1. NiCo5 (P4/mmm), lattice parameters set to Rh5Ni values: AM05 net magnetic moment μ 1.58 Bohr magnetons per atom
2. CoFe2Si (F-43m), lattice parameters set to Fe2CoGe values: LDA net magnetic moment μ 1.29 Bohr magnetons per atom [experiment: unstrained CoFe2Si (F-43m): saturation moment per atom 1.22 μB (polycrystal, 5 K, SQUID magnetometry at 5 T)]
3. VZrS3Se (P3m1), lattice parameters set to ZrSnS3Se values: r2SCAN+rVV10 net magnetic moment μ 0.17 Bohr magnetons per atom
4. InGeCrF6 (P3), -0.75% axial strain in the [11-20] direction: rVV10 net magnetic moment μ 0.33 Bohr magnetons per atom
5. CrCoCu2O4 (C2/m): r²SCAN net magnetic moment μ 0.00 Bohr magnetons per atom
6. NiTiGe (F-43m), lattice parameters set to TiNiSn values: LDA net magnetic moment μ 0.00 Bohr magnetons per atom
7. Ni5Cr (Cmmm): optB86b-vdW net magnetic moment μ 0.24 Bohr magnetons per atom
8. AlVCl6 (R-3): r²SCAN net magnetic moment μ 0.25 Bohr magnetons per atom
9. CoCdS2 (P-4m2): SOGGA (remark: not the ground state) net magnetic moment μ 0.75 Bohr magnetons per atom
10. Heusler SnCo2Mn, shear strain of +1.12% between the [110] and [001] directions: mBEEF net magnetic moment μ 1.32 Bohr magnetons per atom [experiment: unstrained SnCo2Mn (Fm-3m): saturation moment per atom 1.258 μB (5 K, SQUID magnetometry)]
11. WFe3 (Pm-3m): revTPSS net magnetic moment μ 0.59 Bohr magnetons per atom
12. MnRhF6 (R-3): GGA-PBEsol (remark: not the ground state) net magnetic moment μ 0.50 Bohr magnetons per atom
13. SnNiPd2 (Fm-3m), lattice parameters set to Pd2AgSn values: AM05 net magnetic moment μ 0.00 Bohr magnetons per atom
14. CsCl-type MnNi, -0.8% axial strain in the [110] direction: r2SCAN-L net magnetic moment μ 2.25 Bohr magnetons per atom
15. PtCoRuW (Pmmm): r²SCAN net magnetic moment μ 0.31 Bohr magnetons per atom
16. Ni2Pt3 (C2/m), lattice parameters set to Rh3Ni2 values: HISS net magnetic moment μ 0.61 Bohr magnetons per atom